{"formula": "PdF2-type magnesium fluoride", "xc": "DD-r2SCANH", "calculated minimum vertical band gap [eV]": 13.26, "expt.": "MgF2 (P42/mnm): band gap = 12.4 eV (reflectance)"}